{"compound": "L10 IrMn", "lab value": "volume = 13.53 Å³/atom (diffraction)", "method": "SevenNet-l3i5 (machine-learned potential)", "cell volume per atom [A^3/atom]": 13.0}
{"compound": "ScCuTe2", "space_group": "P3m1", "system": "-1% uniaxial strain along [11-20]", "method": "DFT-PBE", "strain energy [meV/atom]": 0.550, "σ_uniaxial (tensile > 0) [GPa]": -0.640}
{"compound": "η-AuSn4", "space_group": "Ccce", "system": "biaxially strained by +1.5% in the (010) plane", "method": "SCAN", "density of electronic states g(E) within roughly 0.2 eV on either side of the Fermi level [states/eV per atom]": 0.429, "strain energy [meV/atom]": 3.266, "half-trace of the in-plane stress tensor (compression negative) [GPa]": 1.258}
{"compound": "monoclinic indium monoselenide", "lab value": "InSe (phase not stated): band gap = 1.3 eV (298 K, direct, bulk)", "method": "HSE06@PBE", "calculated electronic band gap [eV]": 1.07}
{"compound": "Cd2MnS2Se", "space_group": "P3m1", "method": "SevenNet-l3i5 (machine-learned potential)", "remark": "not the ground state", "cell volume per atom [A^3/atom]": 26.1}
{"compound": "niobium", "method": "WC", "density of electronic states g(E) within roughly 0.2 eV on either side of the Fermi level [states/eV per atom]": 1.546, "average Fermi velocity [10⁵ m/s]": 5.504}
{"compound": "BiTaC2", "space_group": "P63mc", "system": "fixed BiVC2 cell", "method": "r2SCAN+D3(BJ)", "calculated electronic band gap [eV]": 0.78}
{"compound": "lead nickel tungstate", "space_group": "Fm-3m", "system": "uniaxial strain ε = +2% along [001]", "method": "DFT-PBEsol", "total magnetic moment per atom [μB/atom]": 0.20}
{"compound": "ScCrFeCoO6", "space_group": "R3", "system": "+1.5% shear strain between [1-100] and [0001]", "method": "DFT-PBEsol", "largest single-site spin moment (m_max) [Bohr magnetons]": 3.632, "strain energy [meV/atom]": 0.717, "shearing stress (τ) [GPa]": 1.542}
{"compound": "CoPtCu6", "space_group": "P-6m2", "method": "LAK", "density of electronic states g(E) within roughly 0.2 eV on either side of the Fermi level [states/eV per atom]": 0.417, "DOS spin polarization near E_F [%]": -31.52, "largest single-site spin moment (m_max) [Bohr magnetons]": 2.044}
{"compound": "YScAlN3", "space_group": "Imm2", "method": "DFT-r2SCAN", "direction-averaged hole mass m_h (harmonic mean) [m_0]": 0.400}
{"compound": "CaCr2SiO6", "space_group": "C2", "method": "PBE+U", "a [angstrom]": 10.04, "unit-cell parameter b [angstrom]": 8.855, "unit-cell parameter c [angstrom]": 5.507, "cell angle beta (conventional cell) [degrees]": 103.5}
{"compound": "RuIrNi", "space_group": "I4mm", "method": "PET-OMat-S (machine-learned potential)", "bulk elastic modulus [GPa]": 264}
{"compound": "strontium stannate", "space_group": "Imma", "lab value": "SrSnO3 (Pnma): optical gap = 3.88 eV (298 K, direct allowed, undoped sample, UV-visible absorption)", "method": "DFT-PBE", "calculated electronic band gap [eV]": 1.68}
{"compound": "La2F3Br3", "space_group": "P-6", "method": "DFT-PBEsol", "remark": "doubtful", "direction-averaged hole mass m_h (harmonic mean) [m_0]": 1.164}
{"compound": "LiV4Cr3O12", "space_group": "P1", "method": "PBE+U", "cell volume per atom [A^3/atom]": 10.5}